First-principles data

At the r2SCAN level, La2IrAg [Pnma] shows a magnitude of the Ir quadrupole coupling constant of 259 MHz and a max. NQR freq. (Ir) of 145 MHz.
At the r2SCAN+rVV10 level, the Mössbauer signal from 193Ir nuclei in IrLa4Te3 [Cmmm, #65] shows a Mössbauer quadrupole splitting of iridium of -6.33 mm/s, a zz component of the Ir electric-field-gradient tensor in its principal axis system of -40.7 ×10²¹ V/m² and an asymmetry parameter η of the Ir EFG tensor of 0.22.
At the r2SCAN level, AuPtMg2La [I4mm, #107] shows a zz component of the Pt electric-field-gradient tensor in its principal axis system of -22.6 ×10²¹ V/m², an asymmetry parameter η of the Pt EFG tensor of 0.00, a zz component of the Au electric-field-gradient tensor in its principal axis system of -24.2 ×10²¹ V/m² and an asymmetry parameter η of the Au EFG tensor of 0.00.
At the r2SCAN+rVV10 level, Hg4TeSeS2 [I-42m] shows a zz component of the Hg electric-field-gradient tensor in its principal axis system of 2.32 ×10²¹ V/m², an asymmetry parameter η of the Hg EFG tensor of 0.94, a magnitude of the Hg quadrupole coupling constant of 21.7 MHz and a max. NQR freq. (Hg) of 12.4 MHz.
At the r2SCAN + SOC level, Pt4Ni3Hf [I4/mmm, #139] shows a MCA constant of -3.49 MJ/m³ and a MCA energy of -1.2 meV per magnetic atom.
At the HSE06 level, P at the S position in PtS2 [R-3m, #166] shows an E(0/−1) - E_VBM of 0.92 eV and an E_CBM - E(0/−1) of 1.15 eV.
At the GW (G0W0@r2SCAN) level, Al2Fe3Si3 [P-1, #2] shows a calculated band gap of 0.5 eV. When it is measured, the band gap is 0.18 eV (polycrystal, Arrhenius plot of resistivity).
According to r2SCAN, CuSr3N2 [C2/c, #15] has a calculated band gap of 0.2 eV.
According to r2SCAN+rVV10, Au2TlNaTe2 [P-3m1, #164] has a zz component of the Au electric-field-gradient tensor in its principal axis system of 34.4 ×10²¹ V/m², an asymmetry parameter η of the Au EFG tensor of 0.00, a magnitude of the Au quadrupole coupling constant of 455 MHz and a max. NQR freq. (Au) of 227 MHz.
At the HSE06 + SOC level, the interface of GaAs with GaSb0.25P0.75, coherently strained to (001)-oriented GaAs (remark: the electron barrier from the first layer into the second and hole barrier from the first layer into the second missed their lab checks) shows a CBM of GaSb0.25P0.75 relative to GaAs of 0.299 eV.
At the r2SCAN level, Ga2IrNiLa [P4/nmm, #129] shows a zz component of the Ir electric-field-gradient tensor in its principal axis system of 27.9 ×10²¹ V/m², an asymmetry parameter η of the Ir EFG tensor of 0.00, a magnitude of the Ir quadrupole coupling constant of 551 MHz and a max. NQR freq. (Ir) of 275 MHz.
According to r2SCAN + SOC, Fe2Cu2Sr3O5Se2 [I4/mmm, #139] has a Fe orbital magnetic moment (spin quantization axis along c) of 0.018 μ_B and an orbital magnetic moment of iron with spins along [110] of 0.018 μ_B.
At the DD-RSH-CAM level, Sb at the Sn position in Sn7TiO16 [Immm, #71] (Wyckoff 4j, x = 0.5, y = 0, z = 0.38) (remark: further charges may be stable) shows an E_CBM - E(+1/0) of 0.65 eV.
According to r2SCAN, CsAu(N3)4 [C2/c] has a magnitude of the Au quadrupole coupling constant of 220 MHz and a max. NQR freq. (Au) of 110 MHz.
According to r2SCAN, the Mössbauer signal from 197Au nuclei in In3Au2Ba3 [Cmcm, #63] has a Mössbauer quadrupole splitting of gold of 2.64 mm/s, a zz component of the Au electric-field-gradient tensor in its principal axis system of 23.9 ×10²¹ V/m² and an asymmetry parameter η of the Au EFG tensor of 0.50.
At the r2SCAN+rVV10 and r2SCAN level, ordered Hf0.25Zr0.75S2 [R-3m, #166] shows a m*_pol (electron) of 0.79 m0.
According to r2SCAN, the Mössbauer signal from 193Ir nuclei in Ga2IrLa8 [C2/m, #12] has a Mössbauer quadrupole splitting of iridium of -1.54 mm/s, a zz component of the Ir electric-field-gradient tensor in its principal axis system of -9.98 ×10²¹ V/m² and an asymmetry parameter η of the Ir EFG tensor of 0.03.
At the r2SCAN shifted to the HSE06 gap level, CuRb3Ge4 [Pmmn, #59] shows an α at 589 nm (direct transitions only) of 16 per μm.
At the r2SCAN level, Zn4Au2Sr [P42/mnm, #136] shows a zz component of the Au electric-field-gradient tensor in its principal axis system of 31.5 ×10²¹ V/m² and an asymmetry parameter η of the Au EFG tensor of 0.06.
At the r2SCAN + SOC level, hole-type charge carriers in Bi2CaTe4 [R-3m, #166] (remark: The undoped crystal's own electrons and holes change the coefficient by 10 μV/K or more up to 10¹⁸ per cm³ at 300 K, up to 10¹⁹ at 600 K and up to 10²⁰ at 900 K, and the second set's often at heavier doping and lower temperature too. Those values, of which some even have their sign reversed, hang on the gap, and on giving electrons and holes the same relaxation time. r2SCAN usually makes a gap too narrow. HSE06 gives these bands a gap of 0.16 eV) shows an absolute Seebeck coefficient S(T = 300 K) at doping level N = 1e+21 cm⁻³ of 21 μV K⁻¹.
According to r2SCAN, PbAg2LiF8 [P1, #1] has a total spin mag. moment incl. SO coupling of 0.97 μB per formula unit.
According to r2SCAN + SOC, hole-type charge carriers in Sb2OTe2 [C2/m, #12] (remark: The undoped crystal's own electrons and holes change the coefficient by 10 μV/K or more up to 10¹⁹ per cm³ at 300 K, up to 10²⁰ at 600 K and up to 10²⁰ at 900 K, and the second set's often at heavier doping and lower temperature too. Those values, of which some even have their sign reversed, hang on the gap, and on giving electrons and holes the same relaxation time. r2SCAN usually makes a gap too narrow. HSE06 gives these bands a gap of 0.35 eV) has an absolute Seebeck coefficient S(T = 300 K) at doping level N = 1e+18 cm⁻³ of -2 μV K⁻¹.
According to r2SCAN, LaFe2Al3 [P6/mmm] has a zz component of the La electric-field-gradient tensor in its principal axis system of 12.6 ×10²¹ V/m², an asymmetry parameter η of the La EFG tensor of 0.00, a magnitude of the La quadrupole coupling constant of 62.7 MHz, a max. NQR freq. (La) of 13.4 MHz, a zz component of the Fe electric-field-gradient tensor in its principal axis system of -4.28 ×10²¹ V/m² and an asymmetry parameter η of the Fe EFG tensor of 0.00.
At the r2SCAN+rVV10 with HSE06 band edges level, the S self-interstitial in Bi2OS2 [P4/nmm, #129] (optimal growth conditions for forming the defect) (remark: further charges may be stable) shows a formation energy (charge +3, Fermi level at VBM) of 0.11 eV.
At the HSE06 + SOC level, hole-type charge carriers in ordered Ba0.8Sr0.2Te [R-3m, #166] shows a largest ratio of power factor to scattering time at 600 K with a thermopower of at least 100 μV/K in magnitude of 13 ×10¹⁰ W/(m K² s).
At the r2SCAN+rVV10 level, TlHgI [P4/nmm] shows a zz component of the Tl electric-field-gradient tensor in its principal axis system of -2.56 ×10²¹ V/m², a zz component of the Hg electric-field-gradient tensor in its principal axis system of 4.04 ×10²¹ V/m², an asymmetry parameter η of the Hg EFG tensor of 0.00, a magnitude of the Hg quadrupole coupling constant of 37.8 MHz and a max. NQR freq. (Hg) of 18.9 MHz.
At the r2SCAN level, Ga3Au2Mg4 [P-1, #2] shows a zz component of the Au electric-field-gradient tensor in its principal axis system of -14.4 ×10²¹ V/m², an asymmetry parameter η of the Au EFG tensor of 0.97, a magnitude of the Au quadrupole coupling constant of 191 MHz and a max. NQR freq. (Au) of 109 MHz.
According to r2SCAN, La2NiIr [Amm2] has a magnitude of the Ir quadrupole coupling constant of 311 MHz and a max. NQR freq. (Ir) of 157 MHz.
At the r2SCAN + SOC level, VBa2S4 [I4/mmm, #139] shows a MCA constant of 0.015 MJ/m³ and a MCA energy of 0.016 meV per magnetic atom.
At the r2SCAN level, Ga4IrCa [Pmma, #51] shows a zz component of the Ir electric-field-gradient tensor in its principal axis system of 1.52 ×10²¹ V/m² and an asymmetry parameter η of the Ir EFG tensor of 0.85.
At the DD-RSH-CAM level, a Ti antisite on the Sr site in Ruddlesden–Popper Ti2Sr3O7 (Wyckoff 4e, x = 0, y = 0, z = 0.18) (remark: further charges may be stable) shows an E_CBM - E(+2/+1) of 0.89 eV.
According to r2SCAN with HSE06 band edges, Ti on Nb's site in R-Nb2O5 [C2/m] (remark: further charges may be stable) has an emission linewidth at 300 K for electron capture by the 0 charge state of 0.75 eV.